First-principles data

According to PBE, PtNiGeSi (space group Pm) (at 10 GPa) has a density of states within about 0.2 eV of the Fermi level of 0.338 states/eV per atom.
At the PBEsol level, Ga2In2PSb3 (space group Amm2) (+0.8% isotropic strain within the (001) plane) shows a volume of 29.4 Å³ per atom.
At the PBE level, BiGeMgP (space group R3m) (uniaxially strained by -1.6% along [1-100]) shows a lattice constant a of 3.573 Å, a density of 5.378 g/cm³, a mean distance to the nearest neighbour of 2.604 Å, a shortest distance from Mg to its first shell of neighbours of 2.535 Å and a longest distance from Mg to its first shell of neighbours of 2.535 Å.
At the MACE-MPA-0 (machine-learned potential) level, NiO3Sb (space group R3) shows a lowest optical phonon at the zone centre (negative if imaginary) of 108.1 cm⁻¹.
At the Stillinger-Weber (force field) level, Hg4Se3Te (space group P3m1) shows a shear modulus (Hill average) of 16.83 GPa, a Young's modulus (Hill average) of 45.21 GPa, an elastic constant C11 of 70.43 GPa, an elastic constant C12 of 37.65 GPa, an elastic constant C13 of 34.93 GPa and an elastic constant C33 of 77.13 GPa.
According to HSE06@PBE, BaPbZr2O6 (space group Pmm2) (+3% biaxial strain in the (001) plane, other dimensions held) has a calculated smallest direct gap of 4.598 eV.
According to HSE03, a 2D sheet of tungsten molybdenum telluride WMoTe4 (+1.5% uniaxial strain along the shortest lattice vector) has a calculated smallest direct gap of 1.320 eV.
According to PBE, CuNi4GaSe8 (space group F-43m) (-1.5% biaxial strain in the (110) plane) has a density of states within about 0.4 eV of the Fermi level of 0.582 states/eV per atom.
At the PBEsol level, CGaMo2 MAX phase (-3.6% isotropic strain within the (11-20) plane) shows a density of states within about 0.2 eV of the Fermi level of 0.562 states/eV per atom, an energy relative to the unstrained cell of 39.85 meV/atom and a mean in-plane stress, positive in tension of -13.10 GPa.
At the PET-OMat-S+D3(BJ) (machine-learned potential) level, the lead titanium iodide PbTiI6 (space group R3) shows a formation energy of -1.00 eV per atom.
According to PBEsol, Cs5ClBr4 (space group I4/m) (+1.5% shear strain between [100] and [001]) has a mean distance to the nearest neighbour of 3.516 Å, a shortest distance from Cs to its first shell of neighbours of 3.475 Å and a longest distance from Cs to its first shell of neighbours of 3.624 Å.
At the MACE-MPA-0 (machine-learned potential) level, linnaeite (Co3S4) ((001)-plane biaxial strain: +2.25%, cell clamped out of plane) (remark: without LO-TO splitting) shows a highest zone-center phonon frequency of 327 cm⁻¹. In experiments on Co3S4 (cubic thiospinel, Fd-3m), the highest zone-centre phonon is 389 cm⁻¹ (film, Raman spectroscopy).
At the PBEsol level, Y3ScSi6N8O6 (space group Cm) (+1% uniaxial strain along [100], other dimensions held) shows a mean distance to the nearest neighbour of 1.786 Å, a shortest distance from Y to its first shell of neighbours of 2.338 Å and a longest distance from Y to its first shell of neighbours of 2.915 Å.
At the PBE level, the sodium lanthanum lead oxide NaLaPb2O6 (space group I-42m) shows a volume of 15.0 Å³ per atom.
According to HSE06, Ge4SSe3 (space group Pm) (at 6 GPa) has a calculated band gap of 0.65 eV. In the lab, GeS0.25Se0.75 (alloy, Pnma) shows a band gap of 1.27 eV (nanostructure, diffuse reflectance).
According to EAM (force field), WMoAl10 intermetallic (space group P312) (uniaxially strained by +1% along [1-100]) has a volume of 17.0 Å³ per atom.
At the GFN1-xTB (tight binding) level, TaSi4C5 (space group P3m1) shows a bulk modulus of 184 GPa.
According to PBEsol, the scandium indium gallium oxide ScInGa2O6 (space group R3) (+1.5% isotropic strain within the (0001) plane) (remark: doubtful) has a hole mass (harmonic mean over directions) of 2.340 m_e.
At the PBEsol level, CdMnZnS3 (space group Imm2) (-1.5% biaxial strain in the (001) plane) shows a largest spin moment on one atom of 3.869 μB, an energy relative to the unstrained cell of 1.919 meV/atom and a mean in-plane stress, positive in tension of -0.917 GPa.
According to PBEsol, the cesium indium aluminum hydride Cs2InAlH6 (space group Fm-3m) (remark: doubtful: the gap is so narrow that the bands may be inverted) has a hole mass (harmonic mean over directions) of 0.232 m_e.
At the CHGNet 0.3.0 (machine-learned potential) level, NaCl-type AsLa (-1.2% isotropic strain within the (001) plane) shows a lowest optical phonon at the zone centre (negative if imaginary) of 46.58 cm⁻¹.
At the PBE level, GaSb-I (uniaxially strained by -0.75% along [110]) shows an energy relative to the unstrained cell of 0.375 meV/atom and a uniaxial stress, positive in tension of -0.518 GPa.
According to MACE-MPA-0+D3(BJ) (machine-learned potential), the lanthanum aluminum hydride LaAlH6 (space group R-3m) ((0001)-plane biaxial strain: +1%, cell clamped out of plane) has a lowest optical phonon at the zone centre (negative if imaginary) of -251.5 cm⁻¹.
At the SCAN level, Mo4S5SeTe2 (space group P3m1) (-1.5% isotropic strain within the (0001) plane) shows a calculated band gap of 0.00 eV.
At the rSCAN level, a sheet of CdSeMoO6 (-1.5% biaxial strain in its plane) (remark: doubtful) shows a hole mass (harmonic mean over directions) of 2.625 m_e.
According to PBEsol, the strontium titanium cobalt oxide Sr2TiCoO6 (space group P4/mmm) (uniaxially strained by +3% along [001]) has a volume of 11.3 Å³ per atom.
According to PBEsol, a sheet of WMoSe4 (+3.6% uniaxial strain in its plane, at right angles to a shortest lattice vector, other dimensions held) has a mean distance to the nearest neighbour of 2.523 Å, a height between the outermost atoms of 3.295 Å, a shortest distance from W to its first shell of neighbours of 2.526 Å and a longest distance from W to its first shell of neighbours of 2.542 Å.
According to HSE06, a 2D sheet of Mn2PSbSe6 has a net magnetic moment of 0.80 μB per atom.
According to PBEsol, T-NbO4Y has a static dielectric constant of 21.3.
According to PBEsol, rock-salt YTe (space group Fm-3m) has a density of 6.426 g/cm³, a mean distance to the nearest neighbour of 3.036 Å, a lattice constant a of 6.071 Å and a mean distance from the Te site to its 6 nearest neighbours of 3.036 Å. In the lab, it shows a = 6.093 Å.
At the revPBE level, the niobium titanium oxide NbTi3O8 (space group C2/m) (+1.5% isotropic strain within the (001) plane) shows a net magnetic moment of 0.03 μB per atom.
At the PBE level, Tl3Al intermetallic (space group P-6m2) (at 0.5 GPa) shows a volume of 27.6 Å³ per atom.